Task: estimate the DFT (r2SCAN) result for Ta₃CN₂ (Amm2, orthorhombic).
Answer: cell volume per atom 11.6 Å³ per atom

Task: estimate the DFT (r2SCAN) result for ordered Sn₀.₃₇₅Si₀.₁₂₅Ge₀.₅ (Amm2, orthorhombic) (+1% isotropic strain within the (100) plane).
Answer: cell volume per atom 27.3 Å³ per atom

Task: estimate the DFT-PBEsol result for YZr2Au (P4mm).
Answer: bulk resistivity at room temperature 98.5 μΩ·cm

Task: estimate the r²SCAN+rVV10 result for GeTiO₃ (P2₁/m, monoclinic).
Answer: calculated energy gap 2.47 eV

Q: What does DFT (LDA) give for AgPbIrH₆ (P3m1, trigonal)?
A: The calculated energy gap is 1.36 eV.

Q: What does DFT (r2SCAN) give for Sn₂Sb₂Te₂Se₃ (Cm, monoclinic) (remark: doubtful: the cell and its end members may not have kept one structure)?
A: The energy of mixing ΔE_mix (reference states: Sn₂Sb₂Se₅ and Sn₂Sb₂Te₅, both in space group Cm) is 22.46 meV per atom.

Task: estimate the Stillinger-Weber (force field) result for Cd₄Hg₂S₃TeSe₂ (Cm, monoclinic) (-3.6% isotropic strain within the (001) plane).
Answer: lowest ω_opt(Γ) (< 0 if imaginary) 52.19 1/cm

Q: What does DFT-PBEsol give for Ba₂AuO₂Cl (R3̄m, rhombohedral)?
A: The lowest ω_opt(Γ) (< 0 if imaginary) is 42.49 1/cm, the mean high-frequency relative permittivity is 3.787, the average κL at room temperature is 2.484 W/(m K), the κL perpendicular to c at room temperature is 2.749 W/(m K), the c-axis component of the lattice thermal conductivity tensor at room temperature is 1.954 W/(m K) and the average lattice thermal conductivity of the isotopically pure crystal at room temperature is 2.496 W/(m K).

Q: What does DFT-PBEsol give for Mg₃Nb₂O₈ (R3̄m, rhombohedral) (with the lattice vectors of Mg₃V₂O₈) (remark: without LO-TO splitting)?
A: The highest-frequency Γ mode without LO–TO splitting is 893 1/cm.

Task: estimate the hybrid DFT (HSE06) result for Y₂ZnGe₃ (P6̄m2, hexagonal).
Answer: average DOS within approximately ±0.2 eV of the Fermi level 0.231 states/eV per atom

Task: estimate the DD-r²SCANH result for ScGeTe3 (P-31m).
Answer: calculated energy gap 1.03 eV

Task: estimate the SevenNet-0 (machine-learned potential) result for thorium nitride fluoride (R3̄m, rhombohedral) (+2.25% biaxial (0001) strain at constant perpendicular cell length) (remark: without LO-TO splitting).
Answer: highest-frequency Γ mode without LO–TO splitting 565 1/cm

Task: estimate the DFT (LDA) result for MgCu₂B₂ (I4/mmm, tetragonal).
Answer: cell volume per atom 10.1 Å³ per atom

Task: estimate the DFT-PBEsol result for ordered Sn₀.₁₂₅Ge₀.₁₂₅Si₀.₇₅ (Pmm2, orthorhombic) (+3% shear, axes [010] and [001]) (remark: doubtful: the gap is so narrow that the bands may be crossed or inverted).
Answer: calculated energy gap 0.13 eV

Task: estimate the hybrid DFT (HSE06) result for Mg₃Pt₂Au (P4/mmm, tetragonal) (-0.75% isotropic strain within the (110) plane) (remark: without LO-TO splitting).
Answer: highest-frequency Γ mode without LO–TO splitting 322 1/cm

Task: estimate the DFT-PBEsol result for Li₂BaSrSb₂ (P3̄m1, trigonal).
Answer: single-crystal elastic constant C13 22.02 GPa, single-crystal elastic constant C33 43.14 GPa, single-crystal elastic constant C44 29.96 GPa, Poisson's ratio from the Hill-averaged bulk and shear moduli 0.192, polycrystalline longitudinal elastic wave velocity vl 3.864 km/s and transverse sound velocity vt of the polycrystalline aggregate 2.385 km/s

Task: estimate the rVV10 result for GeTe2 (I4/mmm) (on the lattice of SnTe2).
Answer: lowest ω_opt(Γ) (< 0 if imaginary) -93.09 1/cm

Q: What does HISS give for rubidium tellurite (P321, trigonal) (+0.75% isotropic strain within the (0001) plane)?
A: The calculated energy gap is 5.32 eV.

Task: estimate the HISS result for L12 TiPd3 (Pm-3m).
Answer: cell volume per atom 14.6 Å³ per atom
Experiment gives TiPd3 (Pm-3m) a volume of 13.94 Å³/atom (diffraction).

Task: estimate the r²SCAN+SOC result for TaTi3Mo4 (Pmmm) (remark: doubtful).
Answer: average DOS within approximately ±0.2 eV of the Fermi level 1.486 states/eV per atom

Task: estimate the PET-MAD-S 1.6 (machine-learned potential) result for WC-type tantalum(III) nitride (+0.75% isotropic strain within the (101̄0) plane).
Answer: cell volume per atom 10.9 Å³ per atom
Experiment gives unstrained TaN (P-6m2) a volume of 10.78 Å³/atom (diffraction).

Q: What does optPBE-vdW give for RbNiPF₆ (P3, trigonal)?
A: The maximum spin magnetic moment on a single atom is 1.606 μ_B.

Q: What does r²SCAN+D4 give for Zn₆S₅Te (Cm, monoclinic) (uniaxial strain ε = +2% along [010])?
A: The E_strain is 2.307 meV per atom and the uniaxial stress (tension positive) is 1.770 GPa.

Q: What does DFT-PBEsol give for Ir5Al4Ge (P4/mmm) (-2% uniaxial strain along [110])?
A: The cell parameter a is 2.900 Å, the crystal density is 13.98 g/cc, the mean nearest-neighbour distance is 2.588 Å, the shortest Al–neighbor distance in the first coordination shell is 2.571 Å and the distance from Al to its farthest first-shell neighbor is 3.324 Å.

Task: estimate the DFT (r2SCAN) result for ScAu₂Sn (I4/mmm, tetragonal).
Answer: crystal density 11.81 g/cc, mean nearest-neighbour distance 2.943 Å, cell parameter a 4.741 Å, c 6.976 Å and mean distance d_avg of the 12 nearest atoms from the Au site 3.079 Å

Task: estimate the DFT-PBEsol result for YRuSi (P-6m2).
Answer: lowest ω_opt(Γ) (< 0 if imaginary) 114.0 1/cm

Task: estimate the MACE-MPA-0 (machine-learned potential) result for Sn₄GeSe₆ (C2/m, monoclinic).
Answer: GH 17.77 GPa, Young's modulus E in the Hill approximation 45.60 GPa, maximum zone-centre vibrational frequency of the computational cell 153.6 1/cm, energy of mixing ΔE_mix (reference states: Sn₅Se₆ and Ge₅Se₆, both in space group C2/m) 2.085 meV per atom, Poisson's ratio from the Hill-averaged bulk and shear moduli 0.283 and polycrystalline longitudinal elastic wave velocity vl 3.214 km/s

Q: What does PET-OMAD-S (machine-learned potential) give for Ta2Pd3RhAl2 (I4mm)?
A: The GH is 81.84 GPa, the Young's modulus E in the Hill approximation is 215.0 GPa, the maximum zone-centre vibrational frequency of the computational cell is 344.6 1/cm, the energy of mixing ΔE_mix (reference states: TaRh₂Al and TaPd₂Al, both in space group P4/mmm) is 0.755 meV per atom, the Poisson's ratio from the Hill-averaged bulk and shear moduli is 0.313 and the polycrystalline longitudinal elastic wave velocity vl is 5.043 km/s.

Q: What does DFT (r2SCAN) give for TiNb₂TaC₄ (Pmmm, orthorhombic)?
A: The cell parameter a is 3.140 Å, the b-axis lattice constant is 4.448 Å, the c is 6.279 Å, the crystal density is 8.762 g/cc and the mean nearest-neighbour distance is 2.209 Å.

Task: estimate the HSE06+D3(BJ) result for AsF₄ (P1, triclinic) (pressure: 3 GPa).
Answer: cell volume per atom 12.5 Å³ per atom

Q: What does DD-r²SCANH give for chalcopyrite silver gallium ditelluride (+1.5% isotropic strain within the (110) plane)?
A: The calculated smallest valence-to-conduction band gap at the same k-point is 1.198 eV.
In experiments on unstrained AgGaTe2 (chalcopyrite, I-42d), the band gap is 1.32 eV (298 K, direct).

Task: estimate the DFT (LDA) result for SrCuSn (P4/nmm, tetragonal).
Answer: formation enthalpy -0.44 eV atom⁻¹